Calculations on SnZnSe2 [P-6m2] with r2SCAN+rVV10+SOC yield a mean electron mass of 0.60 electron masses. Calculations on InScN$_2$ [R$\bar{3}$m, No. 166] (-0.8% uniaxial strain parallel to [0001]) with PBEsol yield a lattice constant a of 3.257 Å, a lattice constant c of 15.44 Å, a density of 6.592 g/cm³, a mean distance to the nearest neighbour of 2.261 Å, a shortest distance from Sc to its first shell of neighbours of 2.242 Å and a longest distance from Sc to its first shell of neighbours of 2.242 Å. Calculations on diamond-cubic Ge [Fd-3m] with GFN1-xTB (tight binding) yield a shear modulus (Hill average) of 33.61 GPa, a Young's modulus (Hill average) of 86.80 GPa, an elastic constant C11 of 104.7 GPa, an elastic constant C12 of 51.66 GPa, an elastic constant C44 of 39.40 GPa and a Poisson's ratio (Hill average) of 0.291. When it is measured, the shear modulus is 52 GPa (300 K), the Young's modulus is 130 GPa, the C11 is 124 GPa (diamond, 298 K, ultrasound), the C12 is 48.3 GPa (single crystal, 298 K), the C44 is 67.1 GPa (single crystal, 298 K) and the Poisson's ratio is 0.28. With LDA, we obtain for TiSiC$_2$ [P3m1, No. 156] (remark: doubtful) a mean electron mass of 0.81 electron masses. Calculations on NbMoRu6 [P-6m2] with MACE-MPA-0 (machine-learned potential) yield a volume of 14.7 Å³ per atom. With PET-OMat-S (machine-learned potential), we obtain for GeSi7 [R3] (-4.5% biaxial strain in the (0001) plane) a volume of 17.7 Å³ per atom. Calculations on Ag3Li3Sn2 [Pmm2] with PBE yield a density of 6.576 g/cm³, a mean distance to the nearest neighbour of 2.886 Å, a lattice constant a of 4.772 Å, a lattice constant b of 6.120 Å, a lattice constant c of 5.030 Å and a mean distance from the Li site to its 10 nearest neighbours of 2.935 Å. With PBEsol, we obtain for cubic perovskite BaNbO3 [Pm-3m] a transverse speed of sound in a polycrystal of 3.750 km/s and an elastic Debye temperature of 522.5 K. With PBEsol, we obtain for PdNi$_2$Co [P3m1, No. 156] (at the lattice parameters of CoNi$_2$Cu) a net moment of 0.81 μB per atom. Calculations on FeReAs [P$\bar{6}$2m, No. 189] with PBE yield a volume of 13.2 Å³ per atom. Calculations on CaVS3 [P4mm] with PBE yield a net moment of 0.20 μB per atom. With PBE+D3(BJ), we obtain for Bi4P3Cl3 [C2/m] a shortest distance from P to its first shell of neighbours of 2.312 Å and a longest distance from P to its first shell of neighbours of 2.883 Å. Calculations on hexagonal MgCsCl$_3$ [P6$_3$/mmc, No. 194] (under biaxial strain of -2.4% in the (0001) plane) with HSE06@PBE yield a computed smallest direct gap of 6.586 eV. When unstrained MgCsCl3 (P63/mmc) is measured, the band gap is 8.5 eV. With r2SCAN+rVV10, we obtain for a sheet of WSeTe (biaxially strained in plane by +2.4%) a computed band gap of 1.13 eV. With PBEsol, we obtain for CuAuI$_2$ [R3m, No. 160] a bulk modulus of 45 GPa. Calculations on V$_2$O$_3$ [R$\bar{3}$m, No. 166] (P = 4 GPa) with PBEsol yield a change in volume of -9.789 %. With PBE, we obtain for SnRuSr$_2$O$_6$ [C2/m, No. 12] (+0.5% uniaxial strain parallel to [100]) a density of states within about 0.2 eV of the Fermi level of 0.481 states/eV per atom, a spin polarisation near the Fermi level of -99.89 % and a largest spin moment on one atom of 1.450 μB. Calculations on MgGeN2 [P3m1] with SCAN (remark: doubtful: it includes the strain energy of another functional's geometry) yield an energy of formation of -0.49 eV per atom. With HSE06@PBE, we obtain for BaSrGa4Te8 [C2] (+1.5% uniaxial strain along [001], other dimensions held) a computed band gap of 0.76 eV. With PBEsol, we obtain for Li4GeO4 [P-1] (+2% biaxial strain in the (001) plane) an energy relative to the unstrained cell of 3.049 meV/atom and a mean in-plane stress, positive in tension of 2.806 GPa. Calculations on SnGeSeTe [R3m, No. 160] (under biaxial strain of -1.5% in the (0001) plane) with MACE-MPA-0 (machine-learned potential) (remark: doubtful: it relaxed to a cell whose proportions differ from the given one's by over 8%) yield a volume of 28.5 Å³ per atom. Calculations on VCl$_2$ [C2/m, No. 12] (shear strain of +4.5% between the [010] and [001] directions) with PBE+D3(BJ) yield a largest spin moment on one atom of 2.474 μB, an energy relative to the unstrained cell of 1.112 meV/atom and a shear stress of 0.402 GPa. With PBEsol, we obtain for GaInBi$_2$O$_6$ [P$\bar{6}$m2, No. 187] a lattice constant a of 3.675 Å, a lattice constant c of 12.27 Å, a density of 8.082 g/cm³, a mean distance to the nearest neighbour of 2.092 Å, a shortest distance from In to its first shell of neighbours of 2.121 Å and a longest distance from In to its first shell of neighbours of 2.122 Å. With PBEsol, we obtain for V$_2$FeCuO$_7$ [C2, No. 5] a density of states within about 0.4 eV of the Fermi level of 0.470 states/eV per atom, a spin polarisation near the Fermi level of -49.74 % and a largest spin moment on one atom of 3.770 μB.